Computed values

formula	symmetry	case	method	remark	result	observed
beta-Ti3Au	Pm-3n	-	DFT (PBEsol)	-	V/N 16.0 Å³ per atom	volume = 16.54 Å³/atom (diffraction)
LiAuMoO4	I-4	-	hybrid DFT (HSE06)	-	calculated minimum direct energy gap 3.391 eV	-
CuSiAsSe	R3m	-	SevenNet-0 (machine-learned potential)	-	enthalpy of formation -0.19 eV atom⁻¹	-
InSbS3	Cmc21	-	HSE06+D3(BJ)	without LO-TO splitting	highest optical phonon frequency at Γ 334 cm-1	-
Sr2GeSe4	Ama2	-0.75% biaxial strain in the (001) plane	DFT (LDA)	-	calculated bandgap energy 1.66 eV	unstrained Sr2GeSe4 (Ama2): band gap = 2.0 eV (optical)
Pb2TiNbO6	P4/mmm	-	PET-OMat-S (machine-learned potential)	-	elastic tensor component C44 64.22 GPa; Poisson's ratio from the Hill-averaged bulk and shear moduli 0.311; aggregate compressional wave velocity VP 5.783 km/s; speed of sound (shear waves, polycrystal) 3.031 km/s; Debye temperature from elastic wave velocities 426.3 K	-
ordered ZrS1.5Te0.5	P3m1	-1% (0001) biaxial strain	r²SCAN+rVV10	-	density of states within about 0.2 eV of the Fermi energy 0.219 states/eV per atom; strain energy 2.211 meV per atom; direction-averaged in-plane stress σip (positive for tension) -1.316 GPa	-
Heusler ScCu2In	Fm-3m	+1% (001) biaxial strain	DFT (PBEsol)	-	density of states within about 0.2 eV of the Fermi energy 0.371 states/eV per atom; avg. Fermi velocity vF 5.908 10⁵ m/s; strain energy 1.352 meV per atom; direction-averaged in-plane stress σip (positive for tension) 1.307 GPa	-
Cs2MgGeCl6	Fm-3m	-	vdW-DF3-opt2	-	calculated minimum direct energy gap 3.452 eV	-
Cr2CSn	P63/mmc	-	hybrid DFT (HSE06)	-	density of states within about 0.2 eV of the Fermi energy 0.164 states/eV per atom; DOS spin polarization near EF 1.52 %; largest local spin magnetic moment μ_spin 2.998 Bohr magnetons	-
Zr2Ti2BiSb	I4mm	-	hybrid DFT (HSE06)	-	density of states within about 0.2 eV of the Fermi energy 0.482 states/eV per atom	-
HfMoSi2C4	P3m1	-	WC	-	calculated bandgap energy 0.00 eV	-
diamond cubic Sn	-	-	DFT (r2SCAN)	-	V/N 35.4 Å³ per atom	volume = 34.19 Å³/atom (diffraction)
MoRh	P2/m	lattice parameters set to NbRh values	optB88-vdW	-	density of states within about 0.2 eV of the Fermi energy 0.840 states/eV per atom	-
Sc2Y	I4/mmm	-	WC+SOC	-	density of states within about 0.2 eV of the Fermi energy 1.728 states/eV per atom; avg. Fermi velocity vF 2.481 10⁵ m/s	-
LaCu2Ga3	P6/mmm	-	DFT (r2SCAN)	-	enthalpy of formation -0.47 eV atom⁻¹	-
Ba2RuZnO6	Fm-3m	-2% uniaxial strain along [111]	hybrid DFT (HSE06)	not the ground state; doubtful: the cells may be in different spin or electronic states, so their differences needn't come from the stated change	calculated bandgap energy 0.90 eV	-
MgHgZnSe3	Pmm2	-	DFT (r2SCAN)	-	V/N 26.1 Å³ per atom	-
NaLaHfSnO6	R3	-	SevenNet-l3i5 (machine-learned potential)	-	enthalpy of formation -2.70 eV atom⁻¹	-
Ta2AlC	R3m	-	DFT (PBEsol)	-	elastic tensor component C13 131.1 GPa; elastic tensor component C33 346.2 GPa; elastic tensor component C44 153.5 GPa; Drude plasma energy ħω_p averaged over directions 5.026 eV; bare in-plane plasma frequency ωp,ab 5.917 eV; intraband plasma energy for polarisation parallel to the c axis 2.398 eV	-
NbCoSi	P-62m	-	PBEsol+DMFT	-	largest persistent d-electron local moment in the paramagnet 0.234 Bohr magnetons; maximum short-time (τ = 0) d-shell moment 1.731 Bohr magnetons; quasiparticle mass enhancement factor m*/mb 1.331	-
RhAgCu4	P4/mmm	-	HISS	-	density of states within about 0.2 eV of the Fermi energy 0.395 states/eV per atom	-
TaZr3Ti2N6	P-3m1	-	DFT (PBEsol)	-	enthalpy of formation -1.76 eV atom⁻¹	-
ordered Cs0.5Rb0.5H2As	Pm	-	DFT (PBEsol)	-	direction-averaged hole mass mh (harmonic mean) 0.512 mₑ	-